First-principles data

compound  space group  experimental value  theory  result
lutetium borate  No. 62  LuBO3 (R-3c): volume 11.31 Å³/atom (diffraction)  PBE  volume per atom 10.6 Å3/atom
LiAgPdI6  P312  -  HSE06  computed min. direct gap 0.77 eV
CdSr4O5  No. 87  -  r2SCANh  net magnetization 0.00 μB/atom
BiPbCsF6  No. 2  -  HSE06  computed min. direct gap 5.82 eV
Be2KF5  No. 157  -  r2SCAN+rVV10  volume per atom 11.9 Å3/atom
RbZn4P3  R-3m  -  LAK  computed min. direct gap 1.22 eV
UScO4  No. 15  -  HSE06  computed energy band gap 2.57 eV
Hg3Re2Hf9  No. 194  -  a learned potential, which relaxed it where DFT didn't  MLIP-optimized volume 20.67 Å3/atom; formation energy of the structure optimised solely with a machine-learnt potential -0.010 eV per atom; MLIP E_hull (MLIP-relaxed structure) 250 meV/atom